DFT results

[r2SCAN+rVV10] rhombohedral TlAgGa₂Cl₈ (R3̄, no. 148): volume = 25 Å³ per atom
[r2SCAN] orthorhombic Ba₆Au₂P (Pnnm, no. 58): volume = 49 Å³ per atom
[r2SCAN] rhombohedral FrTaF₆ (R3̄, no. 148): volume = 19 Å³ per atom
[r2SCAN] BaMg2F7 (Cmmm): volume = 13 Å³ per atom
[r2SCAN] orthorhombic Ta₆NbRh (Amm2, no. 38): volume = 17 Å³ per atom
[r2SCAN] Y3RhZn8 (R3m): volume = 17 Å³ per atom
[r2SCAN+U] rhombohedral SrCoO₃ (R3̄m, no. 166): volume = 11 Å³ per atom [experimental value: SrCoO3 (Pm-3m): volume 11.23 Å³/atom (diffraction)]
[r2SCAN] orthorhombic RuGe (Pnma, no. 62): volume = 15 Å³ per atom
[r2SCAN] tetragonal LaCeO₂Te (I4mm, no. 107): volume = 22 Å³ per atom
[r2SCAN] tetragonal Ti₈PtAg₃ (P4/mmm, no. 123): volume = 17 Å³ per atom
[r2SCAN+rVV10] Y6OsI10 (P-1): volume = 37 Å³ per atom
[r2SCAN] monoclinic Mg₇(PO₄)₂(OH)₈ (P2₁/c, no. 14): volume = 9 Å³ per atom [experimental value: volume 8.90 Å³/atom (diffraction)]
[r2SCAN] hexagonal ThAl₂ (P6/mmm, no. 191): volume = 23 Å³ per atom [experimental value: volume 23.13 Å³/atom (diffraction)]
[r2SCAN] Ta4W3 (Cm): volume = 17 Å³ per atom
[r2SCAN+U] trigonal MnF₃ (P321, no. 150): volume = 12 Å³ per atom [experimental value: MnF3 (C2/c): volume 12.55 Å³/atom (diffraction)]
[r2SCAN] monoclinic Pd₇As₂Se₂ (C2/m, no. 12): volume = 17 Å³ per atom
[r2SCAN+U] monoclinic La₂Cu₂O₅ (Cc, no. 9): volume = 13 Å³ per atom [experimental value: La2Cu2O5 (Pbam): volume 12.44 Å³/atom (10 K, diffraction)]
[r2SCAN+U] MgFeF4 (P-1): volume = 12 Å³ per atom
[r2SCAN] hexagonal Ti₆CuTe₂ (P6̄2m, no. 189): volume = 18 Å³ per atom
[r2SCAN+rVV10] monoclinic Cs₂Sc₂USe₆ (C2/m, no. 12): volume = 32 Å³ per atom
[r2SCAN] monoclinic CdZnO₂ (Cm, no. 8): volume = 13 Å³ per atom
[r2SCAN+rVV10] triclinic C₉H₁₀N₃O₉Sm (P1̄, no. 2): volume = 10 Å³ per atom
[r2SCAN] Sr2Pd3Ge4Si (P-4m2): volume = 20 Å³ per atom
[r2SCAN] trigonal CaFeZn₂H₈ (P3̄, no. 147): volume = 8 Å³ per atom
[r2SCAN+U+rVV10] monoclinic K₂MoI₂Cl₄ (C2/m, no. 12): volume = 31 Å³ per atom
[r2SCAN] tetragonal MgIn₂S₄ (P4₁22, no. 91): volume = 22 Å³ per atom [experimental value: MgIn2S4 (Fd-3m): volume 21.80 Å³/atom (diffraction)]
[r2SCAN] tetragonal Ta₂MnFeIr₂Zn₂ (P4̄m2, no. 115): volume = 15 Å³ per atom
[r2SCAN] cubic BaPdSn (P2₁3, no. 198): volume = 31 Å³ per atom
[r2SCAN] Pd3Au4In (Immm): volume = 17 Å³ per atom
[r2SCAN] La2RuAgN (P4/mmm): volume = 22 Å³ per atom
[r2SCAN] orthorhombic Ca₂Ni₂Sn (Immm, no. 71): volume = 21 Å³ per atom
[r2SCAN] CeLuSe2 (R-3m): volume = 25 Å³ per atom